{"compound": "NbRh2Cu", "space_group": "P4/mmm, No. 123", "method": "r2SCAN", "average DOS within approximately ±0.4 eV of the Fermi level [states/eV per atom]": 0.301}
{"compound": "ordered MoS1.5Se0.5", "space_group": "P-6m2, No. 187", "system": "neutral sulfur-site vacancy (V(S)) (site 3 of 3), simulation box of 36 atoms", "method": "HSE06", "computed widest DOS gap near the Fermi level EF [eV]": 0.625, "computed gap between the highest occupied and lowest unoccupied levels [eV]": 0.625, "experimental value": "MoS1.5Se0.5 (alloy, P63/mmc): optical gap = 1.79 eV (1 layer, photoluminescence)"}
{"compound": "Ti6Ni7(10-11) surface", "space_group": "R-3m, No. 166", "system": "d_slab = 4.0 Å", "method": "LDA", "average DOS within approximately ±0.2 eV of the Fermi level [states/eV per atom]": 1.527}
{"compound": "L12 NbRh3(311) surface", "system": "d_slab = 3.5 Å", "method": "r²SCAN+rVV10", "average DOS within approximately ±0.2 eV of the Fermi level [states/eV per atom]": 1.374}
{"compound": "BaYCu2Ge2", "space_group": "P-3m1, No. 164", "system": "neutral barium-site vacancy (V(Ba)), simulation box of 24 atoms", "method": "r2SCAN", "average outward displacement of the defect's nearest neighbors [angstrom]": 0.023, "largest displacement magnitude among host-lattice atoms [angstrom]": 0.073}
{"compound": "AcPtI", "system": "neutral platinum-site vacancy (V(Pt)) in a sheet, 24-atom simulation cell, with respect to the elemental phases", "method": "r²SCAN+rVV10", "E_f [eV]": 1.71}
{"compound": "Zr2AuGe2", "space_group": "P4/mbm", "method": "r2SCAN", "average DOS within approximately ±0.4 eV of the Fermi level [states/eV per atom]": 0.391}
{"compound": "Ta2MoGa2", "space_group": "P4/mbm, No. 127", "method": "SG4", "average DOS within approximately ±0.4 eV of the Fermi level [states/eV per atom]": 0.368}
{"compound": "Ga3Al4BN8", "space_group": "Cm, No. 8", "system": "substitutional tin impurity at the gallium site (Sn(Ga)) (site 2 of 2), substitution level 1/12", "method": "r²SCAN+rVV10", "net magnetic moment of the simulation cell (spin only) [Bohr magnetons]": 1, "maximum local spin moment [Bohr magnetons]": 0.118}
{"compound": "Y3Sc2InN6", "space_group": "P-3m1, No. 164", "system": "neutral nitrogen self-interstitial (N(i)), simulation box of 36 atoms", "method": "PBEsol", "net magnetic moment of the simulation cell (spin only) [Bohr magnetons]": 1, "maximum local spin moment [Bohr magnetons]": 0.136}
{"compound": "Mg3Sc2Au2Zn", "space_group": "P-4m2, No. 115", "system": "substitutional mercury impurity at the zinc site (Hg(Zn)), substitution level 1/4", "method": "r2SCAN", "lattice parameter along the a axis [angstrom]": 4.716, "c [angstrom]": 6.754, "mean dopant–neighbour distance over the 8 closest atoms [angstrom]": 2.901, "per-atom volume change ΔV/V0 [%]": 1.105}
{"compound": "AlPSiS", "space_group": "P3m1, No. 156", "system": "nanosheet, 2 layers thick", "method": "HLE16", "directional harmonic mean hole mass ⟨1/mh*⟩⁻¹ [m₀]": 6.428}
{"compound": "FePt3", "space_group": "P63/mmc, No. 194", "method": "HSE06", "average DOS within approximately ±0.4 eV of the Fermi level [states/eV per atom]": 0.366, "maximum local spin moment [Bohr magnetons]": 3.813, "experimental value": "FePt3 (Cu3Au type, Pm-3m): ordered moment = 3.3 μB (for Fe, atomically ordered, neutron diffraction)"}
{"compound": "Pb4SnSSe4(100) surface", "space_group": "C2/m, No. 12", "system": "d_slab = 12.3 Å", "method": "rev-vdW-DF2", "remark": "doubtful: it includes the strain energy of another functional's geometry", "surface formation energy [J/m²]": 0.52}
{"compound": "Sc3Pd2Zn3", "space_group": "P-62m, No. 189", "system": "neutral palladium self-interstitial (Pd(i)), 24-atom simulation cell, with respect to the elemental phases", "method": "PET-OMat-S (machine-learned potential)", "E_f [eV]": -1.54}
{"compound": "NaBTiO4", "space_group": "I-4, No. 82", "system": "substitutional cadmium impurity at the boron site (Cd(B)), substitution level 1/5", "method": "PBEsol", "ΔE_sub [eV]": 6.34}
{"compound": "zeta′-Au5Sn", "system": "substitutional lithium impurity at the gold site (Li(Au)) (next to 10 Au and 2 Sn), substitution level 1/20", "method": "r2SCAN", "mean dopant–neighbour distance over the 12 closest atoms [angstrom]": 2.912, "per-atom volume change ΔV/V0 [%]": -0.794}
{"compound": "RhCo(10-10) surface", "space_group": "P-3m1, No. 164", "system": "d_slab = 6.8 Å", "method": "r2SCAN", "remark": "doubtful: this method may have relaxed the cell to another structure than the given one", "surface formation energy [J/m²]": 2.42}
{"compound": "Hf2Zr2S5Se3", "space_group": "P3m1, No. 156", "system": "substitutional phosphorus impurity at the sulfur site (P(S)) (site 5 of 5), substitution level 1/15", "method": "r²SCAN+D3(BJ)", "lattice parameter along the a axis [angstrom]": 3.696, "c [angstrom]": 23.68, "mean dopant–neighbour distance over the 3 closest atoms [angstrom]": 2.563, "per-atom volume change ΔV/V0 [%]": -0.981}
{"compound": "YMn2B2", "space_group": "I4/mmm, No. 139", "method": "PET-OMat-S (machine-learned potential)", "atomic volume [Å^3/atom]": 12.0}
{"compound": "MnIr3Al2(10-10) surface", "space_group": "P-3m1, No. 164", "system": "d_slab = 7.3 Å", "method": "optB88-vdW", "average DOS within approximately ±0.2 eV of the Fermi level [states/eV per atom]": 0.700, "spin polarization near the Fermi level [%]": 12.47, "maximum local spin moment [Bohr magnetons]": 3.203}
{"compound": "KTlTeSe4", "space_group": "Cm, No. 8", "system": "neutral tellurium-on-selenium antisite defect (Te(Se)) (site 2 of 2), simulation box of 28 atoms", "method": "DD-PBE0", "computed widest DOS gap near the Fermi level EF [eV]": 1.051, "computed gap between the highest occupied and lowest unoccupied levels [eV]": 1.051}
{"compound": "Co2Cu3", "space_group": "C2/m", "method": "r²SCAN+rVV10", "average DOS within approximately ±0.4 eV of the Fermi level [states/eV per atom]": 0.704, "spin polarization near the Fermi level [%]": -59.41, "maximum local spin moment [Bohr magnetons]": 1.869}
{"compound": "TaAu5", "space_group": "Amm2, No. 38", "method": "r²SCAN+rVV10", "average DOS within approximately ±0.4 eV of the Fermi level [states/eV per atom]": 0.485}
{"compound": "HfZr7C4N", "space_group": "R3m, No. 160", "method": "r2SCAN", "atomic volume [Å^3/atom]": 15.7}
{"compound": "HfSn2S6", "system": "Bi substituting for Sn in a sheet, 1 in 8", "method": "r²SCAN+rVV10", "workfunction [eV]": 6.73}
{"compound": "In3Sn5", "space_group": "Pmmm, No. 47", "system": "neutral tin-site vacancy (V(Sn)) (site 2 of 4), simulation box of 32 atoms", "method": "PBEsol", "average DOS within approximately ±0.4 eV of the Fermi level [states/eV per atom]": 0.524}
{"compound": "VFe4Al3", "space_group": "P4/mmm, No. 123", "system": "neutral aluminum-site vacancy (v(Al)) (site 1 of 2), 32-atom simulation cell, with respect to the elemental phases", "method": "r2SCAN", "remark": "doubtful", "E_f [eV]": 1.92}
{"compound": "L12 CrPt3(111) surface", "system": "d_slab = 8.9 Å", "method": "PBEsol", "average nearest-neighbour interatomic distance [angstrom]": 2.677, "film thickness measured between the outermost atomic centers [angstrom]": 6.648, "closest atom–atom distance [angstrom]": 2.648}
{"compound": "Rb3Mn2Br7(100) surface", "space_group": "I4/mmm, No. 139", "system": "d_slab = 7.9 Å", "method": "LDA", "remark": "not the ground state", "ionization potential [eV]": 3.91}
{"compound": "NbWS2Se2", "space_group": "C2/m", "method": "HSE06+D3(BJ)", "remark": "doubtful: it includes the strain energy of another functional's geometry", "formation energy [eV atom⁻¹]": -0.94}
{"compound": "germanium disulphide", "space_group": "I-42d, No. 122", "system": "substitutional beryllium impurity at the germanium site (Be(Ge)), substitution level 1/10", "method": "r2SCAN", "net magnetic moment of the simulation cell (spin only) [Bohr magnetons]": 1.999, "maximum local spin moment [Bohr magnetons]": 0.290}